Calculated properties

1. ScInN2 [Pmn21], +0.8% uniaxial strain along [001]: r2SCAN+D3(BJ) atomic volume 14.9 Å³/atom
2. tungsten sulfide WS$_{2}$ [P6$_{3}$/mmc, no. 194], +3.6% biaxial strain in the (0001) plane: optB88-vdW atomic volume 19.5 Å³/atom [experiment: unstrained WS2 (P63/mmc): volume = 17.68 Å³/atom (diffraction)]
3. LiAsSe$_{2}$ [R$\bar{3}$m, no. 166]: PBEsol+D3(BJ) atomic volume 19.0 Å³/atom [experiment: LiAsSe2 (Cc): volume = 21.74 Å³/atom (100 K, diffraction)]
4. indium gallium oxide InGa$_{3}$O$_{6}$ [Cm, no. 8], -1.6% biaxial strain in the (100) plane: CHGNet 0.3.0 (machine-learned potential) atomic volume 12.0 Å³/atom
5. cadmium tin zinc oxide CdSn$_{2}$ZnO$_{4}$ [Imm2, no. 44], at 3 GPa: rev-vdW-DF2 atomic volume 15.6 Å³/atom
6. Pb4SnSe5 [I4/mmm], +1% biaxial strain in the (001) plane: RPBE atomic volume 32.0 Å³/atom
7. zincblende GaAs, at 3 GPa: PBE+D3(BJ) atomic volume 22.1 Å³/atom [experiment: GaAs (F-43m) at ambient pressure: volume = 22.59 Å³/atom (diffraction)]
8. Ga$_{3}$AlN$_{2}$As$_{2}$ [P3m1, no. 156], at 7.5 GPa: PET-MAD-S 1.6 (machine-learned potential) atomic volume 15.5 Å³/atom
9. aluminum gallium sulfide AlGaS$_{3}$ [R32, no. 155]: LDA atomic volume 17.3 Å³/atom
10. intermetallic NiAl$_{2}$ [P$\bar{3}$m1, no. 164], +1.5% biaxial strain in the (0001) plane: SevenNet-0 (machine-learned potential) atomic volume 14.0 Å³/atom
11. tantalum niobium telluride TaNbTe$_{8}$ [P422, no. 89]: PBEsol atomic volume 28.4 Å³/atom
12. intermetallic Ti$_{2}$GaAl [P4/mmm, no. 123], +1.5% biaxial strain in the (001) plane: MACE-MPA-0 (machine-learned potential) atomic volume 16.1 Å³/atom
13. GeSiO4 [P63]: rigid-ion Morse (force field) (remark: doubtful) atomic volume 18.9 Å³/atom
14. molybdenum boride MoB [I4$_{1}$/amd, no. 141], -3.6% biaxial strain in the (110) plane: r2SCAN atomic volume 9.8 Å³/atom [experiment: unstrained MoB (I41/amd): volume = 10.23 Å³/atom (diffraction)]
15. Si$_{2}$GeSn [P3m1, no. 156], at 4 GPa: PBE atomic volume 23.5 Å³/atom
16. HfZrTi2O8 [Cmm2], +1% uniaxial strain along [100]: r2SCAN atomic volume 11.6 Å³/atom